Task: estimate the PBE+D3(BJ) result for WMo3S8 (P-6m2) (remark: without LO-TO splitting).
Answer: ω_max(Γ) 469 1/cm

Task: estimate the PBEsol result for rutile (titanium dioxide) (remark: without LO-TO splitting).
Answer: ω_max(Γ) 794 1/cm
As measured, it has a highest zone-centre phonon of 826 cm⁻¹ (rutile, B2g, highest Raman-active mode).

Task: estimate the PBE result for LiYTe2 (R3m) (remark: without LO-TO splitting).
Answer: ω_max(Γ) 271 1/cm

Q: What does PET-MAD-S 1.6 (machine-learned potential) give for Ge5Si3 (P3m1) (uniaxial strain ε = +1.2% along [1-100]) (remark: without LO-TO splitting)?
A: The ω_max(Γ) is 477 1/cm.

Q: What does r²SCAN give for ε-titanium hydride (biaxially strained by -1.6% in the (001) plane) (remark: without LO-TO splitting)?
A: The ω_max(Γ) is 1384 1/cm.

Q: What does PBEsol give for SnSi3O8 (C2/m) (biaxially strained by -2% in the (010) plane) (remark: without LO-TO splitting)?
A: The ω_max(Γ) is 912 1/cm.

Q: What does PBEsol give for NaTlO (P63mc) (remark: without LO-TO splitting)?
A: The ω_max(Γ) is 421 1/cm.

Q: What does LDA give for ScSbSeTe2 (R3m) (remark: without LO-TO splitting)?
A: The ω_max(Γ) is 245 1/cm.

Q: What does r²SCAN give for InGa3As2Sb2 (P3m1) (remark: without LO-TO splitting)?
A: The ω_max(Γ) is 246 1/cm.

Q: What does MACE-MPA-0 (machine-learned potential) give for MgY2Te4 (P-6m2) (+2% (0001) biaxial strain, out-of-plane dimension fixed) (remark: without LO-TO splitting)?
A: The ω_max(Γ) is 256 1/cm.

Task: estimate the MACE-MPA-0 (machine-learned potential) result for BiTiO3 (R3m) (remark: without LO-TO splitting).
Answer: ω_max(Γ) 454 1/cm

Task: estimate the PET-OMat-S (machine-learned potential) result for MnFePtNi9 (Amm2) (remark: without LO-TO splitting).
Answer: ω_max(Γ) 274 1/cm

Task: estimate the rigid-ion Morse (force field) result for Ba2ZrSnO6 (P4/mmm) (remark: without LO-TO splitting).
Answer: ω_max(Γ) 839 1/cm

Task: estimate the PET-OMat-S (machine-learned potential) result for hafnium titanate (Pc) (biaxially strained by -0.8% in the (001) plane) (remark: without LO-TO splitting).
Answer: ω_max(Γ) 767 1/cm

Q: What does LDA give for cupric oxide (P42/mmc) (biaxially strained by +0.5% in the (001) plane) (remark: without LO-TO splitting)?
A: The ω_max(Γ) is 566 1/cm.
Experiment gives unstrained CuO (monoclinic tenorite, C2/c) a highest zone-centre phonon of 633.5 cm⁻¹ (powder, in situ Raman).

Task: estimate the PBE result for B2 NiMn (Pm-3m) (remark: without LO-TO splitting).
Answer: ω_max(Γ) 246 1/cm

Q: What does PBE give for lanthanum silver oxysulfide (P3m1) (biaxially strained by +0.8% in the (0001) plane) (remark: without LO-TO splitting)?
A: The ω_max(Γ) is 252 1/cm.

Task: estimate the r²SCAN result for Ca2AuAs (Fm-3m) (biaxially strained by +3% in the (110) plane) (remark: without LO-TO splitting).
Answer: ω_max(Γ) 194 1/cm

Task: estimate the PBE result for ZrPtGe (F-43m) (remark: without LO-TO splitting).
Answer: ω_max(Γ) 203 1/cm

Task: estimate the PET-OMat-S (machine-learned potential) result for LaScAl2N4 (R-3m) (remark: without LO-TO splitting).
Answer: ω_max(Γ) 618 1/cm

Q: What does r²SCAN give for half-Heusler TiCoSb (F-43m) (at 2 GPa) (remark: without LO-TO splitting)?
A: The ω_max(Γ) is 268 1/cm.
In experiments on TiCoSb (half-Heusler, F-43m) at ambient pressure, the highest zone-centre phonon is 264 cm⁻¹ (300 K, Raman spectroscopy).

Task: estimate the PET-OMAD-S (machine-learned potential) result for Sn3SeTe2 (P-3m1) (using the Pb3SeTe2 cell parameters) (remark: without LO-TO splitting).
Answer: ω_max(Γ) 119 1/cm

Task: estimate the r²SCAN+D4 result for wurtzite indium arsenide (biaxially strained by -4.5% in the (0001) plane) (remark: without LO-TO splitting).
Answer: ω_max(Γ) 232 1/cm
Experiment gives InAs (P63mc) a highest zone-centre phonon of 217.2 cm⁻¹ (nanostructure, 78 K, Raman scattering).

Q: What does Tersoff (force field) give for SiGe (P-6m2) (-1% biaxial strain in the (10-10) plane) (remark: without LO-TO splitting)?
A: The ω_max(Γ) is 515 1/cm.
Experiment gives Si0.5Ge0.5 (diamond-type random alloy, Fd-3m) a highest zone-centre phonon of 490 cm⁻¹ (film, 300 K, Raman scattering).